Al₄PAs₂Sb [Pm, #6] by DFT-PBEsol → hole mass (harmonic mean over directions) 0.279 m_e, shear modulus (Hill average) 35.95 GPa, Young's modulus (Hill average) 91.98 GPa
ordered SnS₁.₂₅Se₀.₇₅ [Cm, #8] by DFT-PBEsol → mean electron effective mass 0.36 m_e
CdI2-type MgI₂, +1% biaxial strain in the (0001) plane by PBE+D3(BJ) → mean electron effective mass 0.48 m_e
Al₂BiScO₆ [P4/mmm, #123] by MACE-MPA-0 (machine-learned potential) (remark: without LO-TO splitting) → highest zone-center phonon frequency 848 cm-1
SnCdO₃ [R32, #155] by r2SCAN+rVV10 (remark: doubtful: it includes the strain energy of another functional's geometry) → formation energy -1.7 eV/atom
In₃Pd [Immm, #71] by DFT (LDA) (remark: doubtful) → mean Fermi velocity 9.712 10⁵ m/s
MgZnO2 [Pm], -1% biaxial strain in the (001) plane by rigid-ion Morse (force field) → energy relative to the unstrained cell 2.220 meV/atom, mean in-plane stress, positive in tension -3.878 GPa
R8 Si by GFN1-xTB (tight binding) → volume 20 Å³/atom; vs experimental value: Si (Fd-3m): volume = 20.02 Å³/atom (298 K, diffraction)
BaLuMn4O7 [Cc] by PBE+U → formation energy -2.5 eV/atom
phi-AgIn2 [I4/mcm], -0.8% biaxial strain in the (001) plane by DFT-r2SCAN (remark: doubtful: the k-mesh, or the interpolation on it, may be too coarse) → density of states within about 0.2 eV of the Fermi level 0.370 states/eV per atom, energy relative to the unstrained cell 0.944 meV/atom, mean in-plane stress, positive in tension -0.914 GPa
stannite ZnCu₂GeTe₄ by PBE+D3 → bulk modulus 62 GPa
Pt₅Pd₃ [I4/mmm, #139] by PET-OMat-S (machine-learned potential) → volume 15 Å³/atom
Al₃GaP₃As [R3m, #160], +2% uniaxial strain along [0001] by DFT-PBEsol → mean transverse strain -0.402 %
TiHfSr₂O₆ [P4/mmm, #123], at 8 GPa by PET-MAD-S 1.6 (machine-learned potential) → volume 12 Å³/atom
SnPdTh [F4̄3m, #216] by MACE-MPA-0 (machine-learned potential) → formation energy -0.9 eV/atom
Zn₂Mg₂Se₃Te [Pm, #6] by vdW-DF → formation energy -1.0 eV/atom
Bi₂S₃, 2D sheet by DFT-r2SCAN → ionization energy 6.1 eV
Ga₃Ge₂ [P4/mbm, #127] by MS2 → density of states within about 0.2 eV of the Fermi level 0.444 states/eV per atom
GaAlCu₂O₄ [P3̄m1, #164], -3% biaxial strain in the (0001) plane, other dimensions held by DFT-PBE → mean distance to the nearest neighbour 1.879 Å, shortest distance from Al to its first shell of neighbours 1.912 Å, longest distance from Al to its first shell of neighbours 1.912 Å
cubic Lu₂Ge₂O₇ by DFT-PBE → density 8.348 g/cm³, mean distance to the nearest neighbour 1.980 Å, lattice constant a 9.886 Å, mean distance from the Lu site to its 2 nearest neighbours 2.140 Å
MoTe₂, 2D sheet by DFT-PBEsol → ionization energy 5.0 eV
D022 Al₃Ti [I4/mmm, #139], at 4.5 GPa by PET-OMAD-S (machine-learned potential) → lowest optical phonon at the zone centre (negative if imaginary) 215.9 cm⁻¹
VHfO₄ [I4̄m2, #119] by LAK (remark: doubtful: it includes the strain energy of another functional's geometry) → formation energy -3.2 eV/atom
ordered Ge₀.₇₅Si₀.₂₅ [R3m, #160], -1% biaxial strain in the (10-10) plane by Tersoff (force field) → lowest optical phonon at the zone centre (negative if imaginary) 118.1 cm⁻¹